First-principles data

When NbRu2Mn [Fm-3m, no. 225] is calculated with PBEsol+DMFT, the maximum long-time d-shell magnetic moment in the paramagnetic phase is 3.725 Bohr magnetons and the max. instantaneous d moment is 3.870 Bohr magnetons. We ran DFT (LDA) on V2Rh [Fd-3m] (on the lattice of Fe2Rh) and found that its DOS within ~0.2 eV of EF is 0.432 states/eV per atom. Measurements on BaCO3 (Pnma) at ambient pressure find a volume of 15.22 Å³/atom (diffraction). When monoclinic BaCO3 (at a pressure of 8 GPa) is calculated with DFT (r2SCAN), the volume is 12.1 Å3/atom. When Ru2Ni [I4/mmm] is calculated with HISS, the Debye temperature ΘD from the average sound velocity is 503.9 K. When Mo3Rh2Pt [P3m1, no. 156] is calculated with DFT-PBEsol, the volume is 14.7 Å3/atom. When BaCu2Te2 [P-3m1, no. 164] (lattice parameters set to SrCu2Te2 values) is calculated with BEEF-vdW, the calculated smallest direct gap is 0.763 eV. When TeAsCl [P63mc, no. 186] (+1.2% axial strain in the [1-100] direction) is calculated with PET-MAD-S 1.6+D3(BJ) (machine-learned potential), the volume is 26.9 Å3/atom. We ran SevenNet-l3i5 (machine-learned potential) on InAl3P3As [Pmm2, no. 25] (biaxially strained by -0.75% in the (001) plane) and found that its energy relative to the unstrained structure is 0.811 meV/atom and its average in-plane normal stress (+ tensile, − compressive) is -0.761 GPa. When TlPF6 [R-3m] (+0.8% biaxial strain in the (0001) plane) is calculated with DFT (r2SCAN), the static εr is 8.9. When Nb8Cu [I4/mmm, no. 139] is calculated with PET-OMat-S (machine-learned potential), the volume is 17.7 Å3/atom. We ran HSE12+SOC on Bi4Se3O4 [Amm2, no. 38] and found that its calculated smallest direct gap is 1.075 eV. When Cs3TeF [Pm-3m, no. 221] is calculated with AM05, the volume is 39.9 Å3/atom. We ran DFT-PBEsol on Al6As5Sb [C222] (at 3 GPa) (remark: without LO-TO splitting) and found that its ω_max(Γ) is 389 cm⁻¹. We ran OFR2 on BaAgGe [P-6m2, no. 187] and found that its volume is 27.8 Å3/atom. When GaAlN2 [R3m] is calculated with RS-DDH+SOC, the calculated smallest direct gap is 4.260 eV. We ran DFT-PBEsol on ordered MgS0.8Te0.2 [I-4m2, no. 119] (biaxially strained by -1% in the (001) plane) (remark: without LO-TO splitting) and found that its ω_max(Γ) is 387 cm⁻¹.